Calculated properties

Task: estimate the DFT (PBEsol) result for a nanosheet of CoCr3S4Br4.
Answer: ionization potential 5.76 eV

Task: estimate the DFT (PBEsol) result for potassium trisulfide (Cmc21).
Answer: unit-cell parameter a 7.167 Å, b 10.01 Å, lattice parameter c 7.294 Å, density ρ 2.214 g/cm³, nearest-neighbor distance averaged over all atoms 2.505 Å and shortest interatomic contact 2.093 Å
As measured, it has a = 7.309, b = 9.914, c = 7.473 Å (diffraction, on the paper's own axes) and a density of 2.146 g/cm³ (X-ray density).

Task: estimate the DFT (PBEsol) result for VTaN2 (100) (Imm2) (5.8 Å thick).
Answer: work function 3.94 eV

Q: What does PET-MAD-S 1.6 (machine-learned potential) give for ordered Hf0.2Ti0.8N (Immm)?
A: The Hill shear modulus is 147.3 GPa, the isotropic Young's modulus in the Voigt–Reuss–Hill (VRH) scheme is 367.4 GPa and the highest phonon frequency at q = 0 for the cell used in the calculation is 583.6 cm⁻¹.
Experimentally, Hf0.2Ti0.8N (alloy, Fm-3m) has a Young's modulus of 447 GPa (film, Berkovich nanoindentation).

Q: What does DFT (PBE) give for Ru2WZr3Si3 (Amm2)?
A: The formation energy from the elements is -0.83 eV per atom.

Task: estimate the DFT (PBEsol) result for RbKAg8Te3Se3 (Pmm2).
Answer: cell volume per atom 24.8 Å^3/atom

Task: estimate the PBE+D3(BJ) result for a sheet of α-SnO (P4/nmm) (3 layers).
Answer: computed E_gap 0.50 eV
Measurements on SnO (P4/nmm) find an optical gap of 4.2 eV (nanostructure, 1 layer, electron energy-loss onset).

Task: estimate the PET-OMat-S+D3(BJ) (machine-learned potential) result for P substituting for S (next to 3 Ti) in TiSnS4 (P-3m1) (under -0.8% of biaxial strain in the (0001) plane, 1 in 16).
Answer: ΔE_sub 2.17 eV